{"formula": "PtNi3Si4", "sg": "Pm", "xc": "GFN1-xTB (tight binding)", "remark": "doubtful: it relaxed to a cell whose proportions differ from the given one's by over 8%", "atomic volume [Å³/atom]": 14.5}
{"formula": "Co3Ni2Ru", "sg": "P-3m1", "xc": "SevenNet-l3i5 (machine-learned potential)", "atomic volume [Å³/atom]": 11.4}
{"formula": "L10 AuCu", "sg": "P4/mmm", "xc": "r²SCAN", "lowest zone-centre optic mode frequency (negative when imaginary) [cm⁻¹]": 135.7}
{"formula": "TiW", "sg": "Cmmm", "case": "+2% biaxial strain in the (001) plane", "xc": "GGA-PBEsol", "calculated E_gap [eV]": 0.00}
{"formula": "Pb2ZrTiO6", "sg": "P4/mmm", "case": "under 10 GPa", "xc": "HSE", "calculated E_gap [eV]": 3.33}
{"formula": "antifluorite Na2S", "case": "ε_biax = +1% in the (001) plane, all other strains zero", "xc": "GW (G₀W₀@PBE)", "calculated lowest direct bandgap [eV]": 4.077}
{"formula": "HfO2", "sg": "Pca21", "case": "+1% uniaxial strain along [100]", "xc": "GGA-PBEsol", "m_e* [m_0]": 1.78}
{"formula": "Y2Bi2NCl", "sg": "P3m1", "xc": "r2SCAN+D3(BJ)", "formation energy [eV atom⁻¹]": -0.90}
{"formula": "Li5Cr4FeO10", "sg": "R-3m", "xc": "PBE+U", "magnetic moment per atom [μB per atom]": 0.85}
{"formula": "ScGe2SbTe5", "sg": "P3m1", "xc": "rev-vdW-DF2", "formation energy [eV atom⁻¹]": -0.42}
{"formula": "Hg4S2SeTe", "sg": "R3m", "xc": "Stillinger-Weber (force field)", "atomic volume [Å³/atom]": 27.7}
{"formula": "InGaO3", "sg": "R3c", "case": "same cell size and shape as BiGaO3", "xc": "HSE06@PBE", "calculated E_gap [eV]": 2.64, "measured": "unstrained InGaO3 (β-Ga2O3 type, C2/m): band gap = 3.3 eV (approximate)"}
{"formula": "NaSc2LiO4", "sg": "C2/m", "xc": "WC", "remark": "doubtful", "hole eff. mass (directional harmonic avg.) [m_0]": 1.019}
{"formula": "HfPtSi", "sg": "F-43m", "case": "uniaxial [001] strain of +2%", "xc": "GGA-PBE", "E(ε) − E(0) [meV per atom]": 2.890, "stress along the uniaxial loading direction (positive for tension) [GPa]": 2.475}
{"formula": "ZrTiGe2S8", "sg": "Immm", "xc": "LDA", "density of states within about 0.4 eV of the Fermi energy [states/eV per atom]": 0.237}
{"formula": "Sb3B5As8", "sg": "Pm", "case": "same cell size and shape as Al3B5As8", "xc": "r²SCAN", "mean distance to the closest neighbouring atom [angstrom]": 2.082, "average first-shell bond length around the Sb site [angstrom]": 2.579}
{"formula": "Ru2RhNi", "sg": "P2/m", "case": "under 5 GPa", "xc": "r²SCAN", "density of states within about 0.2 eV of the Fermi energy [states/eV per atom]": 1.240, "average Fermi velocity [10⁵ m/s]": 3.780}
{"formula": "Ge3Si3N8", "sg": "P-6", "case": "under biaxial strain of -0.8% in the (0001) plane", "xc": "PET-OMat-S (machine-learned potential)", "atomic volume [Å³/atom]": 11.5}
{"formula": "half-Heusler LiMgP", "sg": "F-43m", "case": "uniaxial [110] strain of +0.5%", "xc": "LDA", "calculated E_gap [eV]": 1.37, "measured": "unstrained LiMgP (F-43m): band gap = 2.43 eV (optical)"}
{"formula": "stishovite (SiO2)", "sg": "P4_2/mnm", "case": "[110], [001] shear strain component = +2.25%", "xc": "GGA-PBEsol", "remark": "doubtful: differences from other cells or methods may come from unequal k-meshes, smearings or other settings", "ε(0)": 10.6, "measured": "unstrained SiO2 (amorphous, fused quartz): static permittivity = 3.9 (at 1 MHz)"}
{"formula": "Sr3ZrSn2O9", "sg": "Cmmm", "case": "under biaxial strain of +1% in the (010) plane", "xc": "SCAN", "remark": "doubtful", "hole eff. mass (directional harmonic avg.) [m_0]": 1.166}
{"formula": "TaSi", "sg": "I4_1md", "xc": "PET-MAD-S 1.6 (machine-learned potential)", "C44 [GPa]": 112.9, "Poisson's ratio from the Hill-averaged bulk and shear moduli": 0.251, "longitudinal sound velocity v_l (polycrystalline) [km s⁻¹]": 5.383, "shear sound speed (polycrystalline) [km s⁻¹]": 3.106, "θ_D from the mean sound velocity [K]": 400.4}
{"formula": "GeIn2Te4", "sg": "R3m", "xc": "r2SCAN+rVV10", "atomic volume [Å³/atom]": 29.9}
{"formula": "CoNiAl", "sg": "Cm", "case": "under biaxial strain of +1% in the (001) plane", "xc": "GGA-PBE", "distance from cobalt to the furthest atom in its first coordination sphere [angstrom]": 2.998, "lattice strain perpendicular to the (001) planes [%]": -0.930}
{"formula": "Ga3AlSb4", "sg": "Pmm2", "case": "uniaxial [010] strain of +1.5%", "xc": "mBJ", "m_e* [m_0]": 0.15}
{"formula": "Be5Hf", "sg": "P6/mmm", "xc": "GGA-PBE", "ρ [g cm⁻³]": 6.090, "mean distance to the closest neighbouring atom [angstrom]": 2.234, "cell length a [angstrom]": 4.525, "cell length c [angstrom]": 3.437, "average of the 18 shortest interatomic distances from the Hf site [angstrom]": 2.765, "measured": "density = 6.006 g/cm³ (X-ray density), a = 4.519, c = 3.465 Å (D2d)"}
{"formula": "Fe6ZnSi", "sg": "P2/m", "case": "uniaxial [100] strain of +1.6%", "xc": "GGA-PBE", "distance from zinc to the furthest atom in its first coordination sphere [angstrom]": 3.051, "average lateral strain [%]": -0.319}
{"formula": "Co3Ge2", "sg": "P-6m2", "xc": "optB88-vdW", "calculated E_gap [eV]": 0.00}
{"formula": "wurtzite GaP", "sg": "P6_3mc", "xc": "r2SCAN+D3(BJ)", "m_e* [m_0]": 0.19, "measured": "GaP (F-43m): electron mass = 0.25 m_e (n-type, cyclotron mass, B along [100], pulsed-field cyclotron resonance)"}
{"formula": "HfZr2SiO8", "sg": "P-4m2", "xc": "MACE-MPA-0+D3(BJ) (machine-learned potential)", "formation energy [eV atom⁻¹]": -3.16}
{"formula": "InSbSeTe2", "case": "nanosheet", "xc": "rSCAN", "calculated E_gap [eV]": 0.45}
{"formula": "In3GaAs3Sb", "sg": "Pm", "xc": "PET-OMAD-S (machine-learned potential)", "G_H [GPa]": 24.17, "aggregate Young's modulus Y (VRH) [GPa]": 62.62, "Poisson's ratio from the Hill-averaged bulk and shear moduli": 0.295, "empirically predicted hardness H_V [GPa]": 3.650, "longitudinal sound velocity v_l (polycrystalline) [km s⁻¹]": 3.866, "shear sound speed (polycrystalline) [km s⁻¹]": 2.084}